First-principles data

When FeLaO3 (Pnma) is measured, the Néel temperature is 740 K (bulk). With r2SCAN linear response, Monte Carlo, we obtain for rhombohedral FeLaO₃ an antiferromagnetic ordering temperature T_N from linear-response exchange parameters of 688 K. When SrTcO3 (Pm-3m) is measured, the Néel temperature is 1023 K. Calculations on SrTcO3 in Pm-3m with r2SCAN linear response, Monte Carlo yield an antiferromagnetic ordering temperature T_N from linear-response exchange parameters of 914 K. With r2SCAN linear response, Monte Carlo, we obtain for Mn₃SSe₂ in Cmcm (transition: Néel) an antiferromagnetic ordering temperature T_N from linear-response exchange parameters of 490 K. With r2SCAN linear response, Monte Carlo, we obtain for FeNiO₅P in C2/c (transition: Néel) an antiferromagnetic ordering temperature T_N from linear-response exchange parameters of 298 K.